Calculations on BiFeO₃ (bismuth ferrite) (R3c, no. 161) (no spin) with DFT-PBEsol yield an atomic volume of 10.8 Å³/atom. In the lab, BiFeO3 (R3c) shows a volume of 12.48 Å³/atom (diffraction).